## Ti<sub>2</sub>NbBi (space group P4/mmm, tetragonal)
PBEsol results
remark: without LO-TO splitting
highest phonon wavenumber at q = 0 (without LO–TO splitting): 246 cm⁻¹

## Hf<sub>2</sub>MoSiC<sub>4</sub> (space group P3m1, trigonal), +1.5% uniaxial strain along [1-100]
PET-OMAD-S (machine-learned potential) results
remark: without LO-TO splitting
highest phonon wavenumber at q = 0 (without LO–TO splitting): 741 cm⁻¹

## MnNi<sub>7</sub> (space group Fm-3m, cubic)
HSE06 results
remark: doubtful: the cells may be in different spin or electronic states, so their differences needn't come from the stated change; without LO-TO splitting
highest phonon wavenumber at q = 0 (without LO–TO splitting): 304 cm⁻¹

## Ti<sub>2</sub>W (space group I4/mmm, tetragonal), +3% biaxial strain in the (001) plane, other dimensions held
vdW-DF2 results
remark: without LO-TO splitting
highest phonon wavenumber at q = 0 (without LO–TO splitting): 244 cm⁻¹

## Sn4Se3Te (space group R-3m)
optB88-vdW results
remark: without LO-TO splitting
highest phonon wavenumber at q = 0 (without LO–TO splitting): 147 cm⁻¹

## MgHgBe<sub>2</sub>Te<sub>4</sub> (space group P3m1, trigonal)
PET-MAD-S 1.6 (machine-learned potential) results
remark: without LO-TO splitting
highest phonon wavenumber at q = 0 (without LO–TO splitting): 476 cm⁻¹

## HfZrTa<sub>2</sub>Si<sub>2</sub> (space group I4mm, tetragonal)
r2SCAN results
remark: without LO-TO splitting
highest phonon wavenumber at q = 0 (without LO–TO splitting): 363 cm⁻¹

## tricobalt nitride (Co<sub>3</sub>N) (space group P-6m2, hexagonal)
PET-OMat-S (machine-learned potential) results
remark: without LO-TO splitting
highest phonon wavenumber at q = 0 (without LO–TO splitting): 489 cm⁻¹

## Ga2AlBSb4 (space group P-42m)
PET-OMAD-S (machine-learned potential) results
remark: without LO-TO splitting
highest phonon wavenumber at q = 0 (without LO–TO splitting): 469 cm⁻¹

## InAl<sub>3</sub>AsSb<sub>3</sub> (space group Cm, monoclinic), +3% biaxial strain in the (001) plane, other dimensions held
HSE06 results
remark: without LO-TO splitting
highest phonon wavenumber at q = 0 (without LO–TO splitting): 316 cm⁻¹

## KRhSe<sub>2</sub> (space group R3m, rhombohedral)
r2SCAN results
remark: without LO-TO splitting
highest phonon wavenumber at q = 0 (without LO–TO splitting): 229 cm⁻¹

## MgZn3S2Te2 (space group R3m)
PBEsol results
remark: without LO-TO splitting
highest phonon wavenumber at q = 0 (without LO–TO splitting): 328 cm⁻¹

## CaCoSn (space group P4/nmm)
HISS results
remark: without LO-TO splitting
highest phonon wavenumber at q = 0 (without LO–TO splitting): 198 cm⁻¹

## CaC<sub>2</sub>N<sub>2</sub>Se<sub>2</sub> (space group C2/c, monoclinic)
PET-OMat-S (machine-learned potential) results
remark: without LO-TO splitting
highest phonon wavenumber at q = 0 (without LO–TO splitting): 2051 cm⁻¹

## Mg<sub>2</sub>ScGe (space group P4/mmm, tetragonal)
PBEsol results
remark: without LO-TO splitting
highest phonon wavenumber at q = 0 (without LO–TO splitting): 311 cm⁻¹

## IrNiCu (space group I4mm), at 2.5 GPa
PBEsol results
remark: without LO-TO splitting
highest phonon wavenumber at q = 0 (without LO–TO splitting): 272 cm⁻¹

## ScGaAl<sub>2</sub>N<sub>4</sub> (space group P3m1, trigonal)
PET-OMat-S (machine-learned potential) results
remark: without LO-TO splitting
highest phonon wavenumber at q = 0 (without LO–TO splitting): 751 cm⁻¹

## Sc<sub>2</sub>Zr<sub>2</sub>CoNiZn<sub>2</sub> (space group I4mm, tetragonal), at 2 GPa
PBEsol results
remark: without LO-TO splitting
highest phonon wavenumber at q = 0 (without LO–TO splitting): 263 cm⁻¹

## Mo2Ni (space group I4/mcm), on the lattice of Ta2Ni
r2SCAN results
remark: without LO-TO splitting
highest phonon wavenumber at q = 0 (without LO–TO splitting): 294 cm⁻¹

## BaMn2Bi2 (space group P-3m1)
HSE06 results
remark: not the ground state; without LO-TO splitting
highest phonon wavenumber at q = 0 (without LO–TO splitting): 164 cm⁻¹

## GaBr<sub>2</sub>I (space group P-1, triclinic)
r2SCAN+D3(BJ) results
remark: without LO-TO splitting
highest phonon wavenumber at q = 0 (without LO–TO splitting): 316 cm⁻¹

## rutile SnO2 (space group P42/mnm), -1.2% biaxial strain in the (100) plane
HSE06 results
remark: without LO-TO splitting
highest phonon wavenumber at q = 0 (without LO–TO splitting): 784 cm⁻¹
measured: unstrained SnO2 (rutile (cassiterite), P42/mnm): highest zone-centre phonon = 773 cm⁻¹ (Raman)

## GaAsO3 (space group R3m)
r2SCAN+D3(BJ)-ATM results
remark: without LO-TO splitting
highest phonon wavenumber at q = 0 (without LO–TO splitting): 777 cm⁻¹

## Mg<sub>2</sub>HgZnSe<sub>4</sub> (space group P3m1, trigonal)
PET-OMat-S (machine-learned potential) results
remark: without LO-TO splitting
highest phonon wavenumber at q = 0 (without LO–TO splitting): 303 cm⁻¹